Calculated properties

According to HSE, Ho2CrO6 (I41/acd) (remark: 4f levels left out) has a calculated band gap of 2.73 eV.

At the HSE level, the cesium lanthanum molybdenum oxide CsLaMo2O8 (#126) shows a calculated band gap of 5.38 eV.

At the HSE level, Hg2Ge2O5 (#5) shows a calculated band gap of 4.03 eV.

At the r²SCAN level, Ba3ZrSb2O9 (#156) shows a calculated band gap of 2.06 eV.

At the r²SCAN level, the beryllium gold scandium sulfide BeAuScS3 (#156) shows a calculated band gap of 1.15 eV.

According to HSE, the potassium aluminum molybdenum oxide KAlMo2O8 (#148) has a calculated band gap of 5.53 eV.

At the HSE level, GeTe3I2 (P-3m1) shows a calculated band gap of 1.11 eV.

At the HSE level, GeRuTe (#14) shows a calculated band gap of 0.77 eV.

At the HSE level, KN3 (P2/m) shows a calculated band gap of 4.92 eV.

At the DD-r2SCANH with spin-orbit coupling level, KCd(CO3)F (#187) shows a calculated band gap of 6.30 eV. Experimentally, it has an optical gap of 5.11 eV (powder, diffuse reflectance).

At the r2SCAN+rVV10 level, the beryllium fluoride BeF2 (#9) shows a calculated band gap of 9.12 eV.

According to r²SCAN, TiNbO2 (R-3m) has a calculated band gap of 0.00 eV.